Calculated properties

compound & symmetry & case & method & remark & result & measured \\
\hline
Cd$_6$Se$_2$TeS$_3$ & #1 & - & PBEsol & doubtful & static ε$_r$ 11.1 & - \\
Ta$_3$V$_2$ & #139 & - & PBEsol & - & lowest optical phonon frequency at Γ (imaginary shown as negative) 67.23 cm^-1 & - \\
Ca$_4$As$_2$BrI & #166 & +4.5% shear strain between [11-20] and [1-100] & r2SCAN & - & static ε$_r$ 12.5 & - \\
ZnBe$_4$S$_2$Se$_3$ & #44 & - & r2SCAN+D4 & - & theoretical energy gap 2.85 eV & - \\
Al$_2$Ga$_2$PAsSb$_2$ & #38 & - & HSE03 & - & volume 25.3 A^3/atom & - \\
half-Heusler ScPtSb & #216 & - & PET-OMAD-S (machine-learned potential) & - & B$_0$ 110 GPa & - \\
rhombohedral barium bismuthate & - & -0.8% uniaxial strain along [0001] & r2SCAN & - & volume 16.5 A^3/atom & unstrained BaBiO3 (R-3): volume 16.58 Å³/atom (diffraction) \\
Ba2AuCu & P4/mmm & - & HSE06 & doubtful: it includes the strain energy of another functional's geometry & formation energy per atom -0.30 eV per atom & - \\
LaLu$_3$S$_8$ & #1 & - & r2SCAN+rVV10 & - & hole conductivity effective mass (directional harmonic mean) 1.028 m₀ & - \\
Sc$_4$In$_2$N & #139 & - & SOGGA & - & volume 20.0 A^3/atom & - \\
GaAl$_2$As$_2$Sb & #119 & at 3 GPa & mBJ & - & theoretical energy gap 1.71 eV & - \\
NbCrCo & Imma & at 6 GPa & r2SCAN & - & volume 12.7 A^3/atom & - \\
α-magnesium hydride & - & at 1.5 GPa & LDA & - & theoretical energy gap 3.41 eV & - \\
TlIn$_4$Cl$_2$Br$_3$ & #12 & - & HSE06 & doubtful: it includes the strain energy of another functional's geometry & energy of mixing ΔE$_{mix}$ (reference states: Tl$_5$Cl$_2$Br$_3$ and In$_5$Cl$_2$Br$_3$, both in space group C2/m) -0.724 meV per atom & - \\
Mo2AlNi & Cmmm & - & HSE06 & - & spin polarization ratio near the Fermi energy -6.82 %; maximum local spin moment 0.599 μB & - \\
In$_3$Al$_2$P$_2$As$_3$ & #44 & - & MS0 & - & formation energy per atom -0.41 eV per atom & - \\
Pb$_3$S$_2$Se & #139 & at 1 GPa & PBEsol & without LO-TO splitting & highest optical phonon frequency at Γ 190 cm^-1 & - \\
CsK$_2$Br$_3$ & #71 & - & HSE06 & doubtful: it includes the strain energy of another functional's geometry & formation energy per atom -1.93 eV per atom & - \\
MgY$_3$O & #221 & - & PBEsol & - & DOS near E$_F$ (about ±0.4 eV) 0.727 states/eV per atom & - \\
cubic perovskite BaNbO$_3$ & #221 & - & r2SCAN-L & - & DOS near E$_F$ (about ±0.2 eV) 0.263 states/eV per atom & - \\
SnPbGe$_2$Te$_6$ & #149 & - & LDA & without LO-TO splitting & highest optical phonon frequency at Γ 269 cm^-1 & - \\
PtZn2Al & P63/mmc & - & HSE06 & - & formation energy per atom -0.65 eV per atom & - \\
MgZn$_7$Si$_4$ & #215 & - & HISS & - & theoretical energy gap 0.00 eV & - \\
W$_2$MoGeC$_4$ & #156 & -0.5% biaxial strain in the (11-20) plane & mBEEF & - & DOS near E$_F$ (about ±0.2 eV) 0.503 states/eV per atom & - \\
Ni3Sn-type La$_3$Al & #194 & - & r2SCAN & - & mass per unit volume 5.955 g cm⁻³; ⟨d$_{NN}$⟩ 3.290 angstrom; lattice parameter a 7.250 angstrom; lattice constant c 5.436 angstrom; mean La-site bond distance (CN = 12) 3.550 angstrom & density 5.971 g/cm³ (hexagonal, X-ray density), a = 7.195, c = 5.503 Å (hexagonal, CdMg3 type) \\
AgIn$_5$Te$_8$ & #111 & - & r2SCAN & - & lattice parameter a 6.282 angstrom; lattice constant c 12.78 angstrom; mass per unit volume 5.609 g cm⁻³; ⟨d$_{NN}$⟩ 2.799 angstrom & a = 6.212, c = 12.456 Å (polycrystal, powder X-ray diffraction) \\
LaSH & #194 & - & PET-OMat-S (machine-learned potential) & - & elastic stiffness coefficient c$_{44}$ 51.37 GPa; Poisson's ratio (Voigt–Reuss–Hill average) 0.235; longitudinal sound speed in the polycrystalline material 5.254 km/s; transverse sound velocity v$_t$ of the polycrystalline aggregate 3.093 km/s; Debye characteristic temperature from elastic data 389.2 K & - \\
SrCu$_2$O$_3$ & #65 & - & HSE06 & - & volume 13.3 A^3/atom & - \\
Zr$_3$Mo & #71 & - & revTPSS & - & DOS near E$_F$ (about ±0.2 eV) 1.048 states/eV per atom; Fermi velocity averaged over the Fermi surface 3.585 10⁵ m/s & - \\
Mg$_2$Al$_3$InSe$_8$ & #166 & - & r2SCAN+D3(BJ) & doubtful: it includes the strain energy of another functional's geometry & energy of mixing ΔE$_{mix}$ (reference states: MgAl$_2$Se$_4$ and MgIn$_2$Se$_4$, both in space group Fd$\bar{3}$m) 10.46 meV per atom & - \\
HfO2 & P42/nmc & -1.2% biaxial strain in the (001) plane & r2SCAN & without LO-TO splitting & highest optical phonon frequency at Γ 714 cm^-1 & unstrained HfO2 (P21/c): highest zone-centre phonon 773 cm⁻¹ (Raman scattering) \\
CaIrPd & Imma & - & r2SCAN & - & lattice parameter a 5.126 angstrom; length of lattice vector b 5.427 angstrom; lattice constant c 7.855 angstrom; mass per unit volume 10.29 g cm⁻³; ⟨d$_{NN}$⟩ 2.774 angstrom & - \\